Simulation summary

crystal; symmetry; case; experiment; functional; remark; result
ordered Si0.5Ge0.5; Cm, no. 8; -; Si0.5Ge0.5 (alloy, amorphous): optical gap = 1.45 eV (film, hydrogenated a-Si,Ge:H, about 50 at.% Ge, glow discharge, Tauc plot); HSE06@PBE; -; theoretical band gap 1.1 eV
Ba2CoNbO6; P4/mmm; -; -; DFT (PBE); -; "density 6.366 g/cm³; mean distance to the nearest neighbour 2.151 Å; lattice constant a 4.014 Å; lattice constant c 8.458 Å; mean distance from the Co site to its 6 nearest neighbours 2.092 Å"
Cs2Pd2PtS4; Fmmm, no. 69; -; -; DFT (PBEsol); -; volume 26 Å³ per atom
Ge6STe5; P1, no. 1; -; -; SevenNet-0 (machine-learned potential); -; lowest optical phonon at the zone centre (negative if imaginary) 41.50 cm⁻¹
GdCuW2O8; P-1, no. 2; -; -; PBE+U; -; magnetic moment 0.6 μB per atom
KLaFeTaO6; P4mm; -; -; MACE-MPA-0 (machine-learned potential); not the ground state; "shear modulus (Hill average) 42.76 GPa; Young's modulus (Hill average) 117.2 GPa; elastic constant C11 283.2 GPa; elastic constant C12 83.59 GPa; elastic constant C13 97.01 GPa; elastic constant C33 236.8 GPa"
CaFeOS; Cmc21; -; -; MS2; -; largest spin moment on one atom 3.226 μB
SnPtS4; P3m1; -0.8% uniaxial strain along [11-20]; -; PBE+D3(BJ); -; mean transverse strain 0.258 %
NdFeAgSi3; P-6m2, no. 187; -; -; DFT (PBE); -; "spin polarisation near the Fermi level 71.36 %; largest spin moment on one atom 3.070 μB"
LiNi2Sn; Fm-3m; -1% biaxial strain in the (110) plane; unstrained LiNi2Sn (Fm-3m): volume = 13.25 Å³/atom (diffraction); DFT (PBE); -; volume 13 Å³ per atom
MgGaCH; P4/mmm; -; -; DFT (PBEsol); -; "elastic constant C33 222.0 GPa; elastic constant C44 53.33 GPa"
CsVBr3; P63/mmc, no. 194; AFM stacking of FM (0001) layers; CsVBr3 (P63/mmc): a = 7.57, c = 6.32 Å (diffraction); DFT (PBEsol); -; "lattice constant a 7.518 Å; lattice constant c 6.080 Å; density 4.726 g/cm³; mean distance to the nearest neighbour 2.819 Å"